Crystal	Space group	observed	Method	Heat of formation [eV per atom]
TiAl3-type VPt3	-	formation enthalpy -110 kJ/mol (direct synthesis calorimetry at 1473 K)	r2SCAN+D4	-0.52
zinc-blende InP	F-43m	formation enthalpy -88.7 kJ/mol (298 K)	DFT (PBE)	-0.24
cubic Laves phase TaCo2	-	-	hybrid DFT (HSE06)	-0.02
K4Ge(P2S6)2	#15	-	HSEsol	-0.75